Computed values

crystal; space group; case; theory; remark; result; experiment
Zn3SSeTe; P3m1; -; Stillinger-Weber (force field); -; "C44 28.16 GPa; isotropic Poisson ratio (VRH) 0.331; longitudinal sound speed in the polycrystalline material 5.277 km/s; polycrystalline shear wave velocity 2.652 km/s; Debye characteristic temperature from elastic data 307.8 K"; -
tetragonal strontium titanium trioxide; -; -; DFT-LDA; doubtful: it includes the strain energy of another functional's geometry; formation energy from the elements -3.53 eV per atom; SrTiO3 (Pm-3m): formation enthalpy = -1671 kJ/mol, or -3.463 eV/atom (298 K, Kubaschewski's thermochemical tables)
Nb1 O8 Ti1 V2; Cmm2, no. 35; +3.38% shear strain between [001] and [100]; GGA-PBE; -; magnetic moment per atom 0.25 μ_B/atom; -
S4 Sn1 Ti1; Imma, no. 74; +1% uniaxial strain along [010], other dimensions held; GGA-PBE; -; "strain energy 0.377 meV atom⁻¹; uniaxial stress (tension positive) 0.691 GPa"; -
As3 B5 Ga1 N3; P6̄m2, no. 187; -; rev-vdW-DF2; -; "ρ 3.895 g/cm^3; average nearest-neighbour interatomic distance 1.829 angstrom; lattice parameter along the a axis 3.132 angstrom; cell parameter along the c axis 19.60 angstrom; average distance from the As site to its 3 nearest neighbors 1.849 angstrom"; -
Ba3 O9 Sn2 Zr1; Cmmm, no. 65; -; rigid-ion Morse (force field); -; bulk modulus B_0 162 GPa; -
LaTi2SbO6; Cm; at 8 GPa; GGA-PBE; -; calculated band gap 0.00 eV; -
Br2 H2 K2 Sr1; P4/mmm, no. 123; -; PBE+D3(BJ); -; atomic volume 31.4 A^3/atom; -
Al4 Bi1 Sb3; P4̄m2, no. 115; -; PBE+D4; -; calculated band gap 1.01 eV; -
InAlP2; P3m1; -; GGA-PBEsol; -; CBM effective mass 0.36 m0; -
C15 ZrMn₂; Fd3̄m, no. 227; -; SevenNet-0 (machine-learned potential); -; atomic volume 14.5 A^3/atom; -
Nb1 Si8 Ti2 V1; C222, no. 21; +2.25% shear strain between [010] and [100]; PET-MAD-S 1.6 (machine-learned potential); -; "strain energy 2.272 meV atom⁻¹; σ_shear 2.447 GPa"; -
Ga2 N5 Sc2 Y1; I4̄m2, no. 119; -; GGA-PBEsol; -; "ρ 4.723 g/cm^3; average nearest-neighbour interatomic distance 2.050 angstrom; lattice parameter along the a axis 3.377 angstrom; cell parameter along the c axis 23.94 angstrom; average distance from the Y site to its 4 nearest neighbors 2.218 angstrom"; -
Bi1 Sb1 Sc2 Se4 Te2; -; free-standing 2D crystal, -2% biaxial strain in its plane; HSE; -; calculated band gap 1.63 eV; -
Ag1 Au2 Sn1; P6̄m2, no. 187; -; GGA-PBEsol; -; mean density of states in a window of roughly ±0.2 eV centred on E_F 0.508 states/eV per atom; -
Ge1 N2 Sn1; I4̄2d, no. 122; at 9 GPa; PET-OMat-S (machine-learned potential); -; atomic volume 13.6 A^3/atom; -